First-principles data

GGA-PBE predicts that WC (P63/mmc) (at 10 GPa) has a unit-cell edge length a of 2.889 Å, a c of 5.719 Å, a mass density of 15.74 g/cm^3, a mean nearest-neighbour distance of 2.197 Å and a mean distance d_avg of the 6 nearest atoms from the W site of 2.197 Å. As measured, WC (P-6m2) at ambient pressure has a density of 15630 kg/m³ (298 K).
GGA-PBE predicts that BaSb2 (P21/m, #11) has a unit-cell edge length a of 5.251 Å, a lattice constant b of 4.460 Å, a c of 9.503 Å, a mass density of 5.797 g/cm^3, a mean nearest-neighbour distance of 3.153 Å and a ∠(a, c) of the conventional cell of 101.4 degrees.
GGA-PBEsol predicts that AlScBiLaO6 (I-4, #82) has a unit-cell edge length a of 5.480 Å, a c of 7.850 Å, a mass density of 7.266 g/cm^3 and a mean nearest-neighbour distance of 2.025 Å.
GGA-PBEsol predicts that NiCu7 (Fm-3m, #225) has a unit-cell edge length a of 7.102 Å, a mass density of 9.338 g/cm^3, a mean nearest-neighbour distance of 2.511 Å, a minimum first-shell distance around Ni of 2.511 Å and a longest Ni–X distance (X = first-shell neighbor) of 2.511 Å.
GGA-PBEsol predicts that Co5Pt2Cu (P3m1) (+1% biaxial strain in the (0001) plane) has a unit-cell edge length a of 2.622 Å, a c of 16.32 Å, a mass density of 12.79 g/cm^3, a mean nearest-neighbour distance of 2.497 Å, a minimum first-shell distance around Co of 2.396 Å and a longest Co–X distance (X = first-shell neighbor) of 2.633 Å.
PBE+U predicts that Fe4Mn3SrO12 (Immm, #71) has a unit-cell edge length a of 7.499 Å, a lattice constant b of 7.554 Å and a c of 7.581 Å.
GGA-PBE predicts that Al2GaInN4 (P3m1, #156) (+2% biaxial strain in the (0001) plane) has a unit-cell edge length a of 3.315 Å, a c of 10.56 Å, a mass density of 4.865 g/cm^3, a mean nearest-neighbour distance of 1.953 Å, a minimum first-shell distance around Al of 1.886 Å and a longest Al–X distance (X = first-shell neighbor) of 1.989 Å.
PBE+D3(BJ) predicts that NbSeTe (P-6m2) has a unit-cell edge length a of 3.495 Å, a c of 13.13 Å, a mass density of 7.160 g/cm^3, a mean nearest-neighbour distance of 2.694 Å, a minimum first-shell distance around Nb of 2.608 Å and a longest Nb–X distance (X = first-shell neighbor) of 2.780 Å.
PBE+D3(BJ) gives ReMoS4 (P-6m2, #187) (at 2 GPa) a unit-cell edge length a of 3.112 Å, a c of 11.72 Å, a mass density of 6.930 g/cm^3, a mean nearest-neighbour distance of 2.393 Å, a minimum first-shell distance around S of 2.391 Å and a longest S–X distance (X = first-shell neighbor) of 2.394 Å.
r2SCAN meta-GGA gives CoNi2Cu2 (R3m) (+1.5% biaxial strain in the (0001) plane) a unit-cell edge length a of 2.514 Å, a c of 30.53 Å, a mass density of 9.047 g/cm^3, a mean nearest-neighbour distance of 2.475 Å, a minimum first-shell distance around Cu of 2.489 Å and a longest Cu–X distance (X = first-shell neighbor) of 2.546 Å.
GGA-PBE predicts that alpha-FeSO4 (Cmcm) (spins ferromagnetic) has a unit-cell edge length a of 5.306 Å, a lattice constant b of 8.116 Å, a c of 6.740 Å, a mass density of 3.476 g/cm^3 and a mean nearest-neighbour distance of 1.581 Å. Measurements on FeSO4 (α, CrVO4 type, Cmcm) find a density of 3.65 g/cm³ (powder, X-ray density).
GGA-PBEsol predicts that Sb4Se2STe3 (Cm, #8) (+4.5% biaxial strain in the (010) plane) has a unit-cell edge length a of 19.14 Å, a lattice constant b of 4.094 Å, a c of 7.748 Å, a mass density of 5.859 g/cm^3, a mean nearest-neighbour distance of 2.733 Å and a minimum first-shell distance around S of 2.567 Å.
GGA-PBE predicts that Al2ZnCGe (P3m1, #156) (at 4 GPa) (remark: doubtful) has a unit-cell edge length a of 3.349 Å, a c of 8.037 Å, a mass density of 4.339 g/cm^3, a mean nearest-neighbour distance of 2.238 Å, a minimum first-shell distance around Ge of 2.648 Å and a longest Ge–X distance (X = first-shell neighbor) of 2.677 Å.
r2SCAN meta-GGA gives Ir4Pd4GeSi7 (Pm) a unit-cell edge length a of 6.099 Å, a lattice constant b of 3.528 Å, a c of 10.96 Å, a mass density of 10.31 g/cm^3, a mean nearest-neighbour distance of 2.412 Å and a ∠(a, c) of the conventional cell of 90.43 degrees.
GGA-PBEsol predicts that Mo6WC7 (P-6m2, #187) has a unit-cell edge length a of 2.890 Å, a c of 19.66 Å, a mass density of 9.849 g/cm^3, a mean nearest-neighbour distance of 2.180 Å, a minimum first-shell distance around C of 2.179 Å and a longest C–X distance (X = first-shell neighbor) of 2.186 Å.
GGA-PBEsol predicts that RuTaO4 (P21/c, #14) (+2.4% uniaxial strain along [001]) has a unit-cell edge length a of 4.894 Å, a lattice constant b of 4.885 Å, a c of 5.083 Å, a mass density of 9.457 g/cm^3, a mean nearest-neighbour distance of 2.013 Å and a minimum first-shell distance around Ta of 2.014 Å.
GGA-PBEsol gives TlCr2 (I4/mmm, #139) (+3% biaxial strain in the (001) plane) a unit-cell edge length a of 3.123 Å, a c of 9.183 Å, a mass density of 11.43 g/cm^3, a mean nearest-neighbour distance of 2.558 Å, a minimum first-shell distance around Cr of 2.433 Å and a longest Cr–X distance (X = first-shell neighbor) of 2.433 Å.
GGA-PBE predicts that SnBi2Te4 (I-4m2) (at 4 GPa) has a unit-cell edge length a of 6.165 Å, a c of 12.13 Å, a mass density of 7.545 g/cm^3 and a mean nearest-neighbour distance of 3.049 Å. In experiments on SnBi2Te4 (trigonal, R-3m) at ambient pressure, the density is 7.49 g/cm³ (calculated from lattice parameters).
GGA-PBE predicts that AlGaAsSb (R3m, #160) has a unit-cell edge length a of 4.246 Å, a c of 20.76 Å, a mass density of 4.507 g/cm^3, a mean nearest-neighbour distance of 2.544 Å, a minimum first-shell distance around Sb of 2.640 Å and a longest Sb–X distance (X = first-shell neighbor) of 2.687 Å.
GGA-PBEsol gives Sn2Mn3V3 (Pm, #6) (at 5 GPa) a unit-cell edge length a of 5.242 Å, a lattice constant b of 4.222 Å, a c of 5.337 Å, a mass density of 8.501 g/cm^3, a mean nearest-neighbour distance of 2.407 Å and a minimum first-shell distance around V of 2.264 Å.
GGA-PBEsol predicts that chromium mononitride (I4/mmm, #139) has a unit-cell edge length a of 2.887 Å, a c of 4.064 Å, a mass density of 6.471 g/cm^3 and a mean nearest-neighbour distance of 2.032 Å. Experimentally, CrN (cubic, Fm-3m) has a density of 6.14 g/cm³ (theoretical density).
GGA-PBE gives AlGa5N5As (Cm, #8) a unit-cell edge length a of 12.41 Å, a lattice constant b of 3.320 Å, a c of 8.038 Å, a mass density of 5.436 g/cm^3, a mean nearest-neighbour distance of 1.998 Å and a ∠(a, c) of the conventional cell of 106.3 degrees.
GGA-PBEsol gives HfZrTi2O8 (C222) a unit-cell edge length a of 5.491 Å, a lattice constant b of 10.09 Å, a c of 5.491 Å, a mass density of 5.389 g/cm^3, a mean nearest-neighbour distance of 1.979 Å and a minimum first-shell distance around Ti of 1.967 Å.
GGA-PBEsol gives Ni3CoB2 (Fmm2, #42) (+2% uniaxial strain along [001]) a unit-cell edge length a of 4.162 Å, a lattice constant b of 6.908 Å, a c of 7.105 Å, a mass density of 8.344 g/cm^3, a mean nearest-neighbour distance of 2.102 Å and a minimum first-shell distance around Co of 2.092 Å.
r2SCAN meta-GGA predicts that Cu2SrO2 (I41/amd, #141) (-1% biaxial strain in the (110) plane) has a unit-cell edge length a of 5.469 Å, a c of 9.744 Å, a mass density of 5.625 g/cm^3, a mean nearest-neighbour distance of 1.954 Å, a minimum first-shell distance around O of 1.835 Å and a longest O–X distance (X = first-shell neighbor) of 1.835 Å. Experimentally, unstrained Cu2SrO2 (I41/amd) has a = 5.469, c = 9.826 Å (powder) and a density of 5.54 g/cm³ (single crystal, X-ray density, X-ray diffraction).
GGA-PBEsol predicts that SnHfO4 (Cmmm, #65) (+2.4% uniaxial strain along [001]) has a unit-cell edge length a of 6.710 Å, a lattice constant b of 6.781 Å, a c of 3.271 Å, a mass density of 8.059 g/cm^3, a mean nearest-neighbour distance of 2.067 Å and a minimum first-shell distance around Sn of 2.062 Å.
GGA-PBEsol gives cubic caesium antimonide (at 2 GPa) a unit-cell edge length a of 8.677 Å, a mass density of 5.292 g/cm^3, a mean nearest-neighbour distance of 3.757 Å, a minimum first-shell distance around Cs of 3.757 Å, a longest Cs–X distance (X = first-shell neighbor) of 3.757 Å and a volumetric change of -11.69 %. Experimentally, Cs3Sb (Cu3Al type, Fm-3m) at ambient pressure has a = 9.12 Å (completely ordered cell). Experimentally, Cs3Sb (cubic, Fm-3m) at ambient pressure has a density of 4.4 g/cm³.
r2SCAN meta-GGA gives TiZrHf2O8 (C222, #21) a unit-cell edge length a of 5.566 Å, a lattice constant b of 10.34 Å, a c of 5.575 Å, a mass density of 6.460 g/cm^3, a mean nearest-neighbour distance of 2.005 Å and a minimum first-shell distance around Ti of 1.957 Å.
GGA-PBE gives FeRuBi2O6 (R3, #146) a unit-cell edge length a of 5.661 Å, a c of 13.89 Å, a mass density of 8.671 g/cm^3, a mean nearest-neighbour distance of 2.089 Å, a minimum first-shell distance around Ru of 2.047 Å and a longest Ru–X distance (X = first-shell neighbor) of 2.051 Å.
GGA-PBE gives Ga2CaP2 (P63/mmc, #194) (at 1 GPa) a unit-cell edge length a of 3.851 Å, a c of 16.44 Å, a mass density of 3.799 g/cm^3, a mean nearest-neighbour distance of 2.532 Å, a minimum first-shell distance around P of 2.437 Å and a longest P–X distance (X = first-shell neighbor) of 2.437 Å. Measurements on Ga2CaP2 (hexagonal, P63/mmc) at ambient pressure find a = 3.824, c = 16.393 Å (single crystal, 200 K) and a density of 3.853 g/cm³ (single crystal, 200 K, X-ray density).
r2SCAN meta-GGA predicts that Mo2ZrHfN4 (Pmm2, #25) has a unit-cell edge length a of 2.996 Å, a lattice constant b of 5.566 Å, a c of 5.207 Å, a mass density of 9.898 g/cm^3 and a mean nearest-neighbour distance of 2.208 Å.
GGA-PBEsol predicts that Fe4STe3 (Pmm2, #25) has a unit-cell edge length a of 3.581 Å, a lattice constant b of 7.230 Å, a c of 6.202 Å, a mass density of 6.600 g/cm^3, a mean nearest-neighbour distance of 2.344 Å and a minimum first-shell distance around Te of 2.482 Å.